Crystal & Symmetry & Case & Method & Remark & Result & experiment \\
\hline
zinc-blende aluminum phosphide & F$\bar{4}$3m & (001) plane strained biaxially by +1.5% & DFT-PBEsol & - & orientationally averaged effective hole mass (harmonic average) 0.334 m_e; E$_{strained}$ − E$_{unstrained}$ 3.499 meV/atom; half-trace of the in-plane stress tensor (compression negative) 1.801 GPa & - \\
TiNiGe & F$\bar{4}$3m & in the TiPtGe lattice & DFT-PBEsol & - & orientationally averaged effective hole mass (harmonic average) 0.873 m_e; maximum local spin moment 0.000 Bohr magnetons & - \\
KMgH3 & Pm-3m & -1.5% uniaxial strain along [111] & PBE+D3(BJ) & - & orientationally averaged effective hole mass (harmonic average) 0.683 m_e; E$_{strained}$ − E$_{unstrained}$ 0.887 meV/atom; axial stress under uniaxial loading (tensile positive) -1.413 GPa & - \\
ordered Li$_{2}$Te$_{0.25}$S$_{0.75}$ & Pm$\bar{3}$m & - & r2SCAN+D3(BJ) & - & orientationally averaged effective hole mass (harmonic average) 0.644 m_e & - \\
NaBiSe$_{2}$ & R$\bar{3}$m & - & DFT-PBEsol & doubtful & orientationally averaged effective hole mass (harmonic average) 0.654 m_e & - \\
Al3P2Sb & I-4m2 & on the lattice of Ga3P2Sb & DFT-PBEsol & doubtful & orientationally averaged effective hole mass (harmonic average) 0.276 m_e & - \\
GaBNP & P3m1 & - & DFT-PBEsol & - & orientationally averaged effective hole mass (harmonic average) 0.393 m_e; polycrystalline shear modulus in the Voigt-Reuss-Hill approximation 119.2 GPa; aggregate Young's modulus Y (VRH) 288.9 GPa; elastic tensor component C$_{11}$ 352.2 GPa; elastic tensor component C$_{12}$ 79.93 GPa & - \\
CaMg$_{2}$As$_{2}$ & P$\bar{3}$m1 & - & DFT-PBEsol & - & orientationally averaged effective hole mass (harmonic average) 0.230 m_e & - \\
ordered In$_{0.5}$Al$_{0.5}$N & R3m & in the GaAlN$_{2}$ lattice & DFT (LDA) & - & orientationally averaged effective hole mass (harmonic average) 0.506 m_e & - \\
SbCuS$_{2}$ & P3m1 & - & DFT-PBE & - & orientationally averaged effective hole mass (harmonic average) 0.440 m_e; polycrystalline shear modulus in the Voigt-Reuss-Hill approximation 27.52 GPa; aggregate Young's modulus Y (VRH) 72.74 GPa; elastic tensor component C$_{11}$ 112.3 GPa; elastic tensor component C$_{12}$ 43.92 GPa & - \\
wurtzite zinc oxide & P6$_{3}$mc & - & AM05 & - & orientationally averaged effective hole mass (harmonic average) 0.442 m_e & hole mass = 0.59 m_e (wurtzite) \\
defect chalcopyrite CdGa2Te4 & I-4 & - & DFT (LDA) & - & orientationally averaged effective hole mass (harmonic average) 0.186 m_e & - \\
NaNCO & R3m & (0001) plane strained biaxially by +2% & GLLB-SC & - & orientationally averaged effective hole mass (harmonic average) 2.438 m_e & - \\
spinel magnesium orthogermanate & - & (001) plane strained biaxially by +1.5% & DFT-PBEsol & doubtful & orientationally averaged effective hole mass (harmonic average) 0.889 m_e & - \\
t-zirconia & - & under uniaxial strain of +3% in the [110] direction, other dimensions fixed & DFT (LDA) & doubtful & orientationally averaged effective hole mass (harmonic average) 1.341 m_e & - \\
NaCl-type rubidium iodide & - & at p = 2 GPa & DFT-PBEsol & - & orientationally averaged effective hole mass (harmonic average) 0.860 m_e; polycrystalline shear modulus in the Voigt-Reuss-Hill approximation 6.38 GPa; aggregate Young's modulus Y (VRH) 17.36 GPa; elastic tensor component C$_{11}$ 52.28 GPa; elastic tensor component C$_{12}$ 4.77 GPa & RbI (Fm-3m) at ambient pressure: shear modulus = 4.9 GPa (polycrystal, 298 K), C12 = 3.4 GPa; RbI (NaCl structure, Fm-3m) at ambient pressure: Young's modulus = 13.04 GPa (polycrystal, 298 K, Voigt-Reuss-Hill average of single-crystal constants, from single-crystal elastic constants); RbI (NaCl type, Fm-3m) at ambient pressure: C11 = 25.73 GPa (single crystal, 298 K, adiabatic) \\
LiF & Fm-3m & - & DFT-PBE & doubtful & orientationally averaged effective hole mass (harmonic average) 2.394 m_e & - \\
O3-sodium cobalt oxide & - & (0001) plane strained biaxially by +1% & DFT (r2SCAN) & doubtful & orientationally averaged effective hole mass (harmonic average) 4.172 m_e & - \\
indium oxyfluoride & R$\bar{3}$m & - & DFT (LDA) & doubtful & orientationally averaged effective hole mass (harmonic average) 3.316 m_e & - \\
ordered Mg$_{0.5}$Zn$_{0.5}$O & P$\bar{6}$m2 & -3% biaxial strain in (0001), no Poisson relaxation & DFT-PBEsol & - & orientationally averaged effective hole mass (harmonic average) 0.984 m_e; E$_{strained}$ − E$_{unstrained}$ 25.45 meV/atom; half-trace of the in-plane stress tensor (compression negative) -12.25 GPa & - \\
pyrite iron disulfide & - & at p = 10 GPa & DFT-PBE & doubtful & orientationally averaged effective hole mass (harmonic average) 3.000 m_e & - \\
ordered Sc$_{0.5}$In$_{0.5}$N & R$\bar{3}$m & - & revPBE & - & orientationally averaged effective hole mass (harmonic average) 0.426 m_e & - \\
B1 barium telluride & - & (001) plane strained biaxially by -1% & revPBE & - & orientationally averaged effective hole mass (harmonic average) 0.283 m_e & - \\
cubic zinc telluride & - & (001) plane strained biaxially by -1.2% & optB86b-vdW & - & orientationally averaged effective hole mass (harmonic average) 0.177 m_e; E$_{strained}$ − E$_{unstrained}$ 1.624 meV/atom; half-trace of the in-plane stress tensor (compression negative) -0.758 GPa & unstrained ZnTe (zincblende, F-43m): hole mass = 0.68 m_e (300 K) \\